Computed values

Task: estimate the r²SCAN+D3(BJ) result for C14H12O8S4 in P-1 (-0.5% uniaxial strain along [001]).
Answer: unit cell dimension a 6.844 Å, cell parameter along the b axis 7.775 Å, c-axis length 8.328 Å, calculated density 1.733 g cm⁻³, mean nearest-neighbor separation 1.249 Å and distance from sulfur to the closest atom in its first coordination shell 1.736 Å
In the lab, C14H12O8S4 (P-1) shows a = 6.867, b = 7.878, c = 8.434 Å (single crystal, 100 K, single-crystal X-ray diffraction, on the paper's own axes).

Task: estimate the DFT (PBEsol) result for RuWMoO<sub>8</sub> in Cm (-1.5% (100) biaxial strain).
Answer: unit cell dimension a 20.42 Å, cell parameter along the b axis 3.768 Å, c-axis length 3.694 Å, calculated density 5.947 g cm⁻³, mean nearest-neighbor separation 1.839 Å and distance from tungsten to the closest atom in its first coordination shell 1.758 Å

Task: estimate the r2SCAN meta-GGA result for MgCoNi3O8 in R-3m (+3% biaxial strain in the (11-20) plane).
Answer: unit cell dimension a 5.678 Å, c-axis length 14.96 Å, calculated density 4.722 g cm⁻³, mean nearest-neighbor separation 1.898 Å, distance from magnesium to the closest atom in its first coordination shell 2.165 Å and distance from Mg to its farthest first-shell neighbor 2.211 Å

Q: What does r2SCAN meta-GGA give for Nb<sub>2</sub>Se<sub>3</sub> in P2<sub>1</sub>/m (+3.6% (100) biaxial strain)?
A: The unit cell dimension a is 6.513 Å, the cell parameter along the b axis is 3.596 Å, the c-axis length is 9.618 Å, the calculated density is 6.473 g cm⁻³, the mean nearest-neighbor separation is 2.584 Å and the distance from selenium to the closest atom in its first coordination shell is 2.518 Å.
As measured, Nb2Se3 (P21/m) has a = 6.503, b = 3.434, c = 9.215 Å (diffraction, on the paper's own axes). As measured, unstrained Nb2Se3 (Mo2S3 type, P21/m) has a density of 7.012 g/cm³ (X-ray density, X-ray diffraction).